{"formula": "Nb4Pt(1 0 0)", "sg": "Fmmm, no. 69", "case": "3.4 Å thin film", "xc": "r2SCAN+SOC", "remark": "doubtful: it includes the strain energy of another functional's geometry", "surface energy [J/m2]": 2.51}
{"formula": "Ag10LaSr", "sg": "Pmmm, no. 47", "case": "substitutional Pd on the Ag site (Pd(Ag)) (site 2 of 5), 1 out of 20", "xc": "PET-OMAD-S (machine-learned potential)", "substitution energy [eV]": -0.43}
{"formula": "SrHg3", "sg": "P63/mmc", "case": "Ba substituting for Sr, 1 in 6", "xc": "HSE12", "density of states within about 0.4 eV of the Fermi level [states/eV per atom]": 0.429}
{"formula": "Hf6NO(11-20)", "sg": "R-3, no. 148", "case": "11.0 Å thin film", "xc": "r²SCAN", "mean distance to the nearest neighbour [Å]": 2.201, "distance between the film's outermost nuclei [Å]": 9.798, "shortest distance between two atoms [Å]": 2.090}
{"formula": "Al8Fe4Lu", "sg": "I4/mmm, no. 139", "xc": "r²SCAN", "density of states within about 0.4 eV of the Fermi level [states/eV per atom]": 0.456, "spin polarisation near the Fermi level [%]": -38.99, "largest spin moment on one atom [μB]": 1.867, "measured": "ordered moment = 1.3 μB (for Fe)"}
{"formula": "BaGePd", "sg": "P213, no. 198", "xc": "TASK", "density of states within about 0.4 eV of the Fermi level [states/eV per atom]": 0.278}
{"formula": "AlCuNi(1 1 0)", "sg": "I4mm, no. 107", "case": "4.1 Å thin film", "xc": "LDA", "remark": "doubtful: it includes the strain energy of another functional's geometry", "surface energy [J/m2]": 2.03}
{"formula": "As3CaSrZn2", "sg": "P-1, no. 2", "case": "neutral As vacancy (V(As)) (7-fold site), 28-atom cell, chemical potentials of the pure elements", "xc": "PBEsol", "formation energy [eV]": 2.67}
{"formula": "C2Cr2N3Ti3", "sg": "R-3m, no. 166", "case": "neutral C vacancy (V(C)), 40 atoms per supercell", "xc": "HSEsol", "net spin moment of the cell [μB]": 18.03, "largest spin moment on one atom [μB]": 2.491}
{"formula": "ordered TiTa2.5Nb0.5", "sg": "I4/mmm, no. 139", "case": "neutral antisite Ta on the Nb sublattice (Ta(Nb)), 32 atoms per supercell", "xc": "LDA", "density of states within about 0.4 eV of the Fermi level [states/eV per atom]": 1.524}
{"formula": "silver indium ditelluride", "sg": "I-42d, no. 122", "case": "substitutional S on the Te site (S(Te)), 1 out of 16", "xc": "r2SCAN+D4+SOC", "remark": "doubtful: it includes the strain energy of another functional's geometry", "substitution energy [eV]": -0.38}
{"formula": "Pt4Cu", "sg": "I4/m", "case": "(110) surface, 4.3 Å film", "xc": "HSE06", "calculated band gap [eV]": 0.00}
{"formula": "CaGa2LaPd4(11-20)", "sg": "P-6m2, no. 187", "case": "8.7 Å thin film", "xc": "r²SCAN", "calculated band gap [eV]": 0.00}
{"formula": "AgInSc4Zn2", "sg": "R-3m, no. 166", "case": "substitutional Ga on the Zn site (Ga(Zn)), 1 out of 8", "xc": "r²SCAN", "lattice constant a [Å]": 4.829, "lattice constant c [Å]": 23.67, "mean distance from the doped site to its 14 nearest neighbours [Å]": 3.161, "change in volume per atom [%]": 0.048}
{"formula": "nickel diantimonide(0 0 1)", "sg": "Pa-3, no. 205", "case": "12.4 Å thin film", "xc": "PBEsol", "work function [eV]": 3.99}
{"formula": "Si4Ti2V3", "sg": "P21/c, no. 14", "xc": "r²SCAN", "shortest distance between two atoms [Å]": 2.337}